Simulation summary

Crystal & Symmetry & Case & expt. & Method & Remark & Result \\
\hline
rhombohedral In$_6$MoO$_{12}$ & R$\bar{3}$, rhombohedral & - & - & DFT-r2SCAN & doubtful & electron effective mass 2.43 electron masses \\
orthorhombic Hf$_3$Fe & Cmcm, orthorhombic & - & - & DFT-PBEsol & - & formation energy -0.17 eV per atom \\
tetragonal Fe$_7$Pt$_2$Co$_5$ & P4/mmm, tetragonal & under 6 GPa pressure & - & DFT-PBEsol & - & change in volume -2.596 % \\
Hf3Ti2Se9Te & P3m1 & at 3 GPa & - & rev-vdW-DF2 & - & change in volume -7.502 % \\
MgLa2SiO6 & R-3 & - & - & HSE06+BSE & - & refractive index at 589 nm with excitons 2.133 \\
tetragonal Ni$_3$P$_2$ & P4/mbm, tetragonal & under 6 GPa pressure & - & DFT-PBEsol & - & volume 11.2 Å³ per atom \\
trigonal K$_2$AgCoCl$_6$ & P$\bar{3}$m1, trigonal & - & - & WC & - & calculated smallest direct gap 0.899 eV \\
tetragonal BaYFe$_2$O$_5$ & P4/mmm, tetragonal & - & - & DFT-HSE06 & not the ground state & calculated band gap 0.00 eV \\
rhombohedral Sc$_3$Y$_2$Ga$_2$N$_7$ & R3m, rhombohedral & ε$_{biax}$ = -2.4% in the (0001) plane & - & DFT-r2SCAN & - & strain normal to the (0001) plane 1.134 % \\
monoclinic MgSiAsP & Cc, monoclinic & P1-type order, 67% pairs of dissimilar atoms & - & DFT-r2SCAN & - & calculated band gap 1.53 eV \\
orthorhombic U & - & - & bulk modulus 100 GPa (orthorhombic) & MACE-MPA-0 (machine-learned potential) & - & bulk modulus 235 GPa \\
monoclinic CoCrRhSe$_4$ & Cm, monoclinic & - & - & DFT-r2SCAN & - & formation energy -0.53 eV per atom \\
tetragonal NbPt$_3$ & I4/mmm, tetragonal & - & - & DFT-HSE06 & doubtful: it includes the strain energy of another functional's geometry & formation energy -0.81 eV per atom \\
tetragonal Rb$_3$TcO$_4$ & I$\bar{4}$2m, tetragonal & - & - & DFT-HSE06 & - & electron effective mass 1.45 electron masses \\
rhombohedral ordered Hg$_{0.2}$Zn$_{0.8}$Te & R3m, rhombohedral & +2% [0001] uniaxial strain & - & DFT-r2SCAN & - & mean transverse strain -0.477 % \\
SO2 & P21 & at 1.5 GPa & SO2 (Aea2) at ambient pressure: volume 18.45 Å³/atom (143 K, diffraction) & rev-vdW-DF2 & - & volume 15.7 Å³ per atom \\